At the GW (G₀W₀@PBE) level, WTeO6 [No. 148] shows a calculated band gap of 3.38 eV.

According to WC, the La-Co-Sn compound LaCoSn4 [No. 63] (on the lattice of LaCoIn4) has a calculated band gap of 0.00 eV.

According to hybrid DFT (HSE06), Fr5BrClI3 [P1] (Cm order with 37% unlike pairs) has a calculated band gap of 4.48 eV.

In the lab, unstrained CrSi2 (hexagonal C40, P6222) shows a band gap of 0.4 eV (quoted from earlier experiments). At the hybrid DFT (HSE06) level, C40 CrSi2 [P6222] (+0.75% biaxial strain in the (0001) plane) shows a calculated band gap of 1.39 eV.